[rev-vdW-DF2] SiBiSe3 [R-3]: volume = 27.9 Å³ per atom
[r2SCAN meta-GGA] Zn3CoN [P4/mmm], +2% uniaxial strain along [001], other dimensions held: lowest optical phonon at the zone centre (negative if imaginary) = -104.6 cm⁻¹
[r2SCAN meta-GGA] rhombohedral I6InNa2Sb [R3]: volume = 41.3 Å³ per atom
[rMS-RPBEl] tetragonal NiTi2 [I4/mmm]: density of states within about 0.2 eV of the Fermi level = 0.746 states/eV per atom, mean Fermi velocity = 3.583 10⁵ m/s
[HSE12] rhombohedral AlCHf2 [R3m]: volume = 16.6 Å³ per atom
[HSE06 hybrid DFT] Ba2Zn3S5 [Cmmm] (remark: doubtful): computed smallest direct gap = 1.152 eV
[r2SCAN meta-GGA] tetragonal AlScZn2 [P4/mmm]: density of states within about 0.2 eV of the Fermi level = 0.557 states/eV per atom, mean Fermi velocity = 5.990 10⁵ m/s, Drude plasma energy (mean over directions) = 6.307 eV, Drude plasma energy (in the basal plane) = 6.056 eV, Drude plasma energy (along c) = 6.783 eV, resistivity times mean free path, ρλ (mean over directions) = 8.808 10⁻¹⁶ Ω m²
[evGW0@r2SCAN] Sr2Ca4TeSe5 [C2], +3.38% shear strain between [100] and [010]: computed smallest direct gap = 4.307 eV
[DFT (PBEsol)] cubic NY3Zn [Pm-3m]: Drude plasma energy (mean over directions) = 2.695 eV, resistivity times mean free path, ρλ (mean over directions) = 20.92 10⁻¹⁶ Ω m², Poisson's ratio (Hill average) = 0.215, longitudinal speed of sound in a polycrystal = 5.599 km/s, transverse speed of sound in a polycrystal = 3.373 km/s, elastic Debye temperature = 402.8 K
[HSE03] Ta4W [R-3m]: density of states within about 0.2 eV of the Fermi level = 0.910 states/eV per atom
[PET-MAD-S 1.6 (machine-learned potential)] hexagonal Cu6NbTi2 [P6/mmm]: shear modulus (Hill average) = 43.10 GPa, Young's modulus (Hill average) = 116.6 GPa, elastic constant C11 = 240.1 GPa, elastic constant C12 = 95.21 GPa, elastic constant C13 = 70.61 GPa, elastic constant C33 = 235.1 GPa
[r2SCAN+D3(BJ)] MgAl2O4 spinel [Fd-3m], +2.4% uniaxial strain along [111], other dimensions held: static permittivity = 8.2 [experiment: unstrained MgAl2O4 (Fd-3m): static permittivity 7.9 (polycrystal, 96.6% dense, 295 K, Hakki-Coleman microwave resonator)]
[AM05] tetragonal HfOSc2V [P4/mmm] (remark: not the ground state): volume = 16.2 Å³ per atom
[HSE06 hybrid DFT] Ag2Cu4AsPS8 [Pm]: volume = 19.4 Å³ per atom
[HSE06 hybrid DFT] cubic CoGeIrMn [F-43m], at 9 GPa: lowest optical phonon at the zone centre (negative if imaginary) = 191.5 cm⁻¹
[r2SCAN meta-GGA] cubic AgBC4N4 [P-43m]: lattice constant a = 5.744 Å, density = 1.952 g/cm³, mean distance to the nearest neighbour = 1.303 Å [experiment: a = 5.732 Å (single crystal, single-crystal X-ray diffraction), density 1.964 g/cm³ (cubic, X-ray density)]
[r2SCAN meta-GGA] rhombohedral AlB2GaO7Sr [R3], +3% biaxial strain in the (0001) plane, other dimensions held: energy relative to the unstrained cell = 18.65 meV/atom, mean in-plane stress, positive in tension = 6.604 GPa
[r2SCAN meta-GGA] trigonal MoV5 [P-3m1], +2.4% biaxial strain in the (0001) plane: volume = 13.7 Å³ per atom
[DFT (PBEsol)] tetragonal BeCd2S2Se [I-4m2]: elastic Debye temperature = 260.1 K
[MACE-MPA-0 (machine-learned potential)] hexagonal CaPd4YZn2 [P-6m2]: energy of formation = -0.72 eV per atom
[DFT (PBEsol)] rhombohedral RbScTe2 [R3m] (remark: doubtful): static permittivity = 16.1
[HSE12s] rhombohedral BaRh2Sn [R-3m], -0.75% uniaxial strain along [0001]: density of states within about 0.2 eV of the Fermi level = 0.332 states/eV per atom, mean Fermi velocity = 6.629 10⁵ m/s, energy relative to the unstrained cell = 0.232 meV/atom, uniaxial stress, positive in tension = -0.581 GPa
[HSE06 hybrid DFT] LaPtGe3 [I4mm]: lowest optical phonon at the zone centre (negative if imaginary) = 78.62 cm⁻¹
[DFT (PBEsol)] cubic CdSr4 [Pm-3m]: bulk modulus = 15 GPa
[DFT-LDA] orthorhombic CNTi2Zr2 [Cmmm]: computed band gap = 0.00 eV
[HSE12] hexagonal NbTaTe2 [P-62m]: volume = 20.9 Å³ per atom
[BEEF-vdW] tetragonal NiPdTi4 [P4/mmm]: density of states within about 0.4 eV of the Fermi level = 0.885 states/eV per atom
[r2SCAN meta-GGA] orthorhombic Al2As3Ga [Imm2], at 3 GPa: longest distance from Al to its first shell of neighbours = 2.427 Å, change in volume = -3.631 %
[DFT (PBEsol)] triclinic CuGaHg2SSeTe2 [P1]: bulk modulus = 55 GPa
[AM05] orthorhombic O4RuV [Cmmm]: density of states within about 0.2 eV of the Fermi level = 0.585 states/eV per atom
[r2SCAN meta-GGA] Mg2BeHgZn2Te6 [C2], +6.75% shear strain between [100] and [010]: lowest optical phonon at the zone centre (negative if imaginary) = 34.82 cm⁻¹, mean electronic relative permittivity = 7.305, long-wavelength refractive index (mean over directions) = 2.703
[HSE06 hybrid DFT] orthorhombic GaRuSc [Cmcm]: elastic Debye temperature = 387.4 K